{"formula": "Mg4ZnCdS6", "sg": "C2/m", "case": "at 20 GPa", "xc": "PET-OMAD-S (machine-learned potential)", "volume [Å³ per atom]": 14.7}
{"formula": "Li4CaSb2", "sg": "No. 166", "xc": "PET-OMat-S+D3(BJ) (machine-learned potential)", "shear modulus (Hill average) [GPa]": 29.40, "Young's modulus (Hill average) [GPa]": 68.75, "elastic constant C11 [GPa]": 88.57, "elastic constant C12 [GPa]": 13.02, "elastic constant C13 [GPa]": 9.91, "elastic constant C33 [GPa]": 71.08}
{"formula": "YPd2Ge2", "sg": "No. 139", "case": "+0.5% strain applied along the [100] axis", "xc": "PET-OMat-S (machine-learned potential)", "volume [Å³ per atom]": 18.6}
{"formula": "SnPb2CGe2", "sg": "I-4m2", "xc": "r²SCAN+rVV10", "theoretical band gap [eV]": 0.00}
{"formula": "Ca2NiPtGa", "sg": "No. 44", "case": "external pressure of 6 GPa", "xc": "DFT-r2SCAN", "longest distance from Ca to its first shell of neighbours [Å]": 3.478, "change in volume [%]": -6.653}
{"formula": "Mo2Pt2Se7Te", "sg": "P3m1", "case": "on the lattice of Zr2Pt2Se7Te", "xc": "r²SCAN+rVV10", "remark": "doubtful: two programs disagree under rVV10", "magnetic moment [μB per atom]": 0.35}
{"formula": "LaYO3", "sg": "No. 148", "xc": "DD-RSH-CAM", "theoretical smallest direct gap [eV]": 7.132}
{"formula": "chalcopyrite ZnSnAs2", "xc": "DFT-r2SCAN", "remark": "without LO-TO splitting", "highest zone-center phonon [cm⁻¹]": 236}
{"formula": "vacancy-ordered double perovskite Cs2HfI6", "measured": "volume 43.46 Å³/atom (diffraction)", "xc": "HISS", "volume [Å³ per atom]": 45.6}
{"formula": "ordered In0.75Al0.25As", "sg": "No. 25", "xc": "PET-OMat-S (machine-learned potential)", "mean lattice thermal conductivity at 300 K [W/(m K)]": 13.23, "mean lattice thermal conductivity at 300 K with a single isotope of each element [W/(m K)]": 13.24}
{"formula": "BaCa4Zn", "sg": "No. 123", "xc": "DFT-PBEsol", "density of states within about 0.4 eV of the Fermi level [states/eV per atom]": 1.169}
{"formula": "hexagonal-diamond Ge", "sg": "P63/mmc", "case": "+1.6% biaxial strain in the (0001) plane", "measured": "unstrained Ge (Fd-3m): volume 22.63 Å³/atom (diffraction)", "xc": "GFN1-xTB (tight binding)", "volume [Å³ per atom]": 24.9}
{"formula": "B2 CoFe", "case": "(110) biaxial strain, ε = +1.2%", "measured": "unstrained Fe0.5Co0.5 (B2, Pm-3m): ordered moment 3 μB (for Fe, ordered alloy, approximate value, polarised neutron diffraction)", "xc": "rev-vdW-DF2", "density of states within about 0.2 eV of the Fermi level [states/eV per atom]": 0.867, "mean Fermi velocity [10⁵ m/s]": 3.453, "spin polarisation near the Fermi level [%]": -62.99, "largest spin moment on one atom [μB]": 2.731, "energy relative to the unstrained cell [meV/atom]": 3.731, "mean in-plane stress, positive in tension [GPa]": 4.417}
{"formula": "SrLa2Te2F4", "sg": "I4/mmm", "case": "on the lattice of SrLa2Se2F4", "xc": "DFT-HSE06", "theoretical smallest direct gap [eV]": 1.025}
{"formula": "L10 NiPd", "sg": "No. 123", "xc": "TM", "magnetic moment [μB per atom]": 0.54}
{"formula": "LiO8", "sg": "No. 5", "case": "(001) plane strained biaxially by -2.4%, remaining dimensions unchanged", "xc": "DFT-r2SCAN", "remark": "doubtful", "mean distance to the nearest neighbour [Å]": 1.315, "shortest distance from O to its first shell of neighbours [Å]": 1.206, "longest distance from O to its first shell of neighbours [Å]": 1.231}
{"formula": "NaRbBi2S4", "sg": "No. 5", "xc": "SG4", "remark": "doubtful: it includes the strain energy of another functional's geometry", "formation energy [eV per atom]": -0.64}
{"formula": "BaSrLaRuO6", "sg": "No. 146", "case": "[11-20] axis strained by +3%, remaining dimensions unchanged", "xc": "MACE-MPA-0 (machine-learned potential)", "remark": "not the ground state", "energy relative to the unstrained cell [meV/atom]": 7.886, "uniaxial stress, positive in tension [GPa]": 5.227}
{"formula": "FeSi-type RuSi", "case": "(111) biaxial strain, ε = -2%", "xc": "GAM", "remark": "without LO-TO splitting", "highest zone-center phonon [cm⁻¹]": 501}
{"formula": "Sc4Bi3Te", "sg": "No. 65", "xc": "DFT-r2SCAN", "density of states within about 0.4 eV of the Fermi level [states/eV per atom]": 0.399}
{"formula": "Ca6SeS4", "sg": "C2/m", "xc": "DFT (LDA)", "remark": "doubtful: it includes the strain energy of another functional's geometry", "formation energy [eV per atom]": -2.03}
{"formula": "MgPtIn", "sg": "No. 216", "xc": "DFT-r2SCAN", "elastic constant C44 [GPa]": 23.06, "Poisson's ratio (Hill average)": 0.381, "longitudinal speed of sound in a polycrystal [km/s]": 3.790, "transverse speed of sound in a polycrystal [km/s]": 1.662, "elastic Debye temperature [K]": 202.5}
{"formula": "IrSb", "sg": "No. 194", "case": "[1-100] axis strained by +3.6%, remaining dimensions unchanged", "xc": "MACE-MPA-0 (machine-learned potential)", "lowest optical phonon at the zone centre (negative if imaginary) [cm⁻¹]": 58.37}
{"formula": "AsSCl", "sg": "No. 186", "xc": "GAM", "mean electronic relative permittivity": 8.285, "long-wavelength refractive index (mean over directions)": 2.878}
{"formula": "Pb4SSe2Te", "sg": "No. 123", "xc": "PET-MAD-S 1.6 (machine-learned potential)", "volume [Å³ per atom]": 30.4}
{"formula": "Tl2LiYI6", "sg": "No. 225", "xc": "DSH", "theoretical band gap [eV]": 4.22}
{"formula": "VAu", "sg": "No. 129", "case": "external pressure of 16 GPa", "xc": "BEEF-vdW", "remark": "doubtful: the cells may be in different spin or electronic states, so their differences needn't come from the stated change", "lowest optical phonon at the zone centre (negative if imaginary) [cm⁻¹]": 99.53}
{"formula": "ZnAsS3", "sg": "No. 12", "case": "(001) biaxial strain, ε = +1%", "xc": "PBEsol+D3(BJ)", "volume [Å³ per atom]": 19.4}
{"formula": "Hf5Cd", "sg": "No. 123", "xc": "SevenNet-l3i5 (machine-learned potential)", "lowest optical phonon at the zone centre (negative if imaginary) [cm⁻¹]": 38.99}
{"formula": "CuSnAs2", "sg": "No. 122", "xc": "DFT-r2SCAN", "density of states within about 0.2 eV of the Fermi level [states/eV per atom]": 0.505}
{"formula": "SrAu2Cd", "sg": "No. 166", "case": "same cell size and shape as SrAu2In", "xc": "SOGGA11", "density of states within about 0.2 eV of the Fermi level [states/eV per atom]": 0.430, "mean Fermi velocity [10⁵ m/s]": 8.195}
{"formula": "CaGe2O5", "sg": "No. 2", "case": "(100) biaxial strain, ε = -1%", "measured": "unstrained CaGe2O5 (P-1): volume 11.35 Å³/atom (diffraction)", "xc": "DFT-r2SCAN", "volume [Å³ per atom]": 11.2}